First-principles data

compound  symmetry  experimental value  method  result
La2Au4InSi3  P-4m2  -  r2SCAN meta-GGA  bulk elastic modulus 106 GPa
NiSb2F8  C2/c  -  r2SCAN+U  abs(m_spin) on Ni (SOC) 1.75 Bohr magnetons
TaH6C2O2Br3  P-1  volume 14.38 Å³/atom (100 K, diffraction)  r2SCAN+rVV10  mean atomic volume 14.4 Å^3/atom
Y8P3OS4  R-3m  -  r2SCAN meta-GGA  reflectivity for light of wavelength 450 nm 16 %; reflectivity for light of wavelength 550 nm 8 %; reflectivity for light of wavelength 633 nm 51 %; reflectivity for light of wavelength 650 nm 57 %